Crystal; Space group; System; Functional; Result; experiment
AsBr6KLi2; R-3; -; LDA; calculated band gap 3.08 eV; -
cadmium cyanamide (CdCN2); R-3m; uniaxial [1-100] strain of +0.75%; PBEsol; volume 13.2 Å³/atom; unstrained CdCN2 (R-3m): volume 13.10 Å³/atom (diffraction)
CIn2Ni6; Fm-3m; -; revTPSS; density of states within about 0.2 eV of the Fermi level 0.654 states/eV per atom; -
Au2InPd2Sb; P-4m2; -; SOGGA; volume 20.0 Å³/atom; -
Ag2ScY; P4/mmm; lattice fixed to that of YScCu2; PBEsol; "density of states within about 0.2 eV of the Fermi level 0.799 states/eV per atom; mean Fermi velocity 4.069 10⁵ m/s; Drude plasma energy (mean over directions) 4.974 eV; Drude plasma energy (in the basal plane) 5.243 eV; Drude plasma energy (along c) 4.386 eV; resistivity times mean free path, ρλ (mean over directions) 10.68 10⁻¹⁶ Ω m²"; -
BeBr5CsMg; P1; -; TASK; mean electron mass 0.45 m_e; -
In2OTi6; P4/mmm; -; MS-B86bl; volume 16.3 Å³/atom; -
In5AlP6; P3m1; -; r2SCAN+rVV10; volume 24.6 Å³/atom; -